DFT results

Nb₂ZrTiN₄ in P4mm by SevenNet-l3i5 (machine-learned potential) → elastic stiffness constant C44 77.37 GPa, Poisson's ratio (Voigt–Reuss–Hill average) 0.317, aggregate compressional wave velocity V_P 7.115 km s⁻¹, transverse acoustic velocity v_T in polycrystalline form 3.683 km s⁻¹, Debye temperature (elastic) 551.6 K
calcite-type scandium orthoborate by PET-OMAD-S (machine-learned potential) → elastic stiffness constant C44 72.47 GPa, Poisson's ratio (Voigt–Reuss–Hill average) 0.299, aggregate compressional wave velocity V_P 8.821 km s⁻¹, transverse acoustic velocity v_T in polycrystalline form 4.723 km s⁻¹, Debye temperature (elastic) 730.3 K
HfRuPdSi2 in I-4m2 by PET-OMat-S (machine-learned potential) → elastic stiffness constant C44 73.88 GPa, Poisson's ratio (Voigt–Reuss–Hill average) 0.299, aggregate compressional wave velocity V_P 5.565 km s⁻¹, transverse acoustic velocity v_T in polycrystalline form 2.978 km s⁻¹, Debye temperature (elastic) 396.6 K
LuH₂ (lutetium dihydride) in Fm-3m, constrained to the LaH₂ lattice by DFT (r2SCAN) → elastic stiffness constant C44 20.49 GPa, direction-averaged ω_p 4.285 eV, directionally averaged resistivity–mean free path product 17.90 10⁻¹⁶ Ω m², Poisson's ratio (Voigt–Reuss–Hill average) -0.070, aggregate compressional wave velocity V_P 2.646 km s⁻¹, transverse acoustic velocity v_T in polycrystalline form 1.932 km s⁻¹
TaSiC₂ in P3m1 by PET-MAD-S 1.6 (machine-learned potential) → elastic stiffness constant C44 84.47 GPa, Poisson's ratio (Voigt–Reuss–Hill average) 0.275, aggregate compressional wave velocity V_P 6.711 km s⁻¹, transverse acoustic velocity v_T in polycrystalline form 3.739 km s⁻¹, Debye temperature (elastic) 537.8 K
CsCl-type ScCd by DFT (PBEsol) → elastic stiffness constant C44 63.52 GPa, Poisson's ratio (Voigt–Reuss–Hill average) 0.293, aggregate compressional wave velocity V_P 4.503 km s⁻¹, transverse acoustic velocity v_T in polycrystalline form 2.435 km s⁻¹, Debye temperature (elastic) 292.2 K
zinc-blende InP in F-43m by DFT (PBEsol) → elastic stiffness constant C44 43.26 GPa, Poisson's ratio (Voigt–Reuss–Hill average) 0.292, hardness (Vickers, empirical estimate) 4.874 GPa, aggregate compressional wave velocity V_P 4.797 km s⁻¹, transverse acoustic velocity v_T in polycrystalline form 2.599 km s⁻¹, Debye temperature (elastic) 294.0 K; vs lab value: C44 = 46 GPa (single crystal, 298 K), Poisson's ratio = 0.369 (zincblende, 300 K, stress and strain within {111} plane; derived from measured elastic constants, ultrasonic wave velocity), microindentation hardness = 4.3 GPa (300 K), longitudinal speed of sound = 5.13 km/s (zincblende, 300 K), transverse speed of sound = 3.1 km/s (zincblende, 300 K), Debye temperature = 420 K
ε-titanium(II) hydride by PET-OMAD-S (machine-learned potential) → elastic stiffness constant C44 25.20 GPa, Poisson's ratio (Voigt–Reuss–Hill average) 0.438, aggregate compressional wave velocity V_P 6.399 km s⁻¹, transverse acoustic velocity v_T in polycrystalline form 2.124 km s⁻¹, Debye temperature (elastic) 376.9 K
HfNbN in P3m1 by MACE-MPA-0 (machine-learned potential) → elastic stiffness constant C44 51.08 GPa, Poisson's ratio (Voigt–Reuss–Hill average) 0.325, aggregate compressional wave velocity V_P 5.383 km s⁻¹, transverse acoustic velocity v_T in polycrystalline form 2.739 km s⁻¹, Debye temperature (elastic) 375.1 K
AlB2-type titanium diboride in P6/mmm by PET-OMAD-S (machine-learned potential) → elastic stiffness constant C44 238.8 GPa, Poisson's ratio (Voigt–Reuss–Hill average) 0.118, aggregate compressional wave velocity V_P 11.17 km s⁻¹, transverse acoustic velocity v_T in polycrystalline form 7.353 km s⁻¹, Debye temperature (elastic) 1180 K; vs lab value: C44 = 262.6 GPa (single crystal, 300 K), Poisson's ratio = 0.11 (298 K), longitudinal speed of sound = 11.21 km/s (ceramic, hot pressed, 98.5% TiB2, zero void fraction), transverse speed of sound = 7000 m/s (ceramic), Debye temperature = 820 K (calorimetric, low-temperature heat capacity)
TaTiCo₆ in P-6m2 by PET-OMat-S (machine-learned potential) → elastic stiffness constant C44 78.17 GPa, Poisson's ratio (Voigt–Reuss–Hill average) 0.311, aggregate compressional wave velocity V_P 5.638 km s⁻¹, transverse acoustic velocity v_T in polycrystalline form 2.954 km s⁻¹, Debye temperature (elastic) 432.6 K
HfSiS in P4/nmm by PET-OMAD-S (machine-learned potential) → elastic stiffness constant C44 82.44 GPa, Poisson's ratio (Voigt–Reuss–Hill average) 0.237, aggregate compressional wave velocity V_P 5.564 km s⁻¹, transverse acoustic velocity v_T in polycrystalline form 3.265 km s⁻¹, Debye temperature (elastic) 425.9 K
Heusler YCu₂In by DFT (PBEsol) → elastic stiffness constant C44 50.40 GPa, Poisson's ratio (Voigt–Reuss–Hill average) 0.308, aggregate compressional wave velocity V_P 4.437 km s⁻¹, transverse acoustic velocity v_T in polycrystalline form 2.335 km s⁻¹, Debye temperature (elastic) 299.5 K
CdBi₂O₆ in P-31m by PET-OMat-S (machine-learned potential) → elastic stiffness constant C44 27.42 GPa, Poisson's ratio (Voigt–Reuss–Hill average) 0.329, aggregate compressional wave velocity V_P 4.178 km s⁻¹, transverse acoustic velocity v_T in polycrystalline form 2.109 km s⁻¹, Debye temperature (elastic) 285.8 K
wulfenite (PbMoO4) in I41/a by PET-OMAD-S (machine-learned potential) → elastic stiffness constant C44 23.86 GPa, Poisson's ratio (Voigt–Reuss–Hill average) 0.342, aggregate compressional wave velocity V_P 3.858 km s⁻¹, transverse acoustic velocity v_T in polycrystalline form 1.891 km s⁻¹, Debye temperature (elastic) 257.9 K; vs lab value: C44 = 26.7 GPa (single crystal), Poisson's ratio = 0.348 (298 K, Hill average from single-crystal elastic constants, ultrasonic pulse), longitudinal speed of sound = 3630 m/s, or 3.63 km/s, transverse speed of sound = 1.876 km/s (298 K, Hill average from single-crystal elastic constants, ultrasonic pulse), Debye temperature = 190 K (from elastic constants)
Na₂PbO₂ (sodium plumbite) in I4/mmm by SevenNet-l3i5 (machine-learned potential) → elastic stiffness constant C44 11.07 GPa, Poisson's ratio (Voigt–Reuss–Hill average) 0.249, aggregate compressional wave velocity V_P 3.075 km s⁻¹, transverse acoustic velocity v_T in polycrystalline form 1.778 km s⁻¹, Debye temperature (elastic) 231.6 K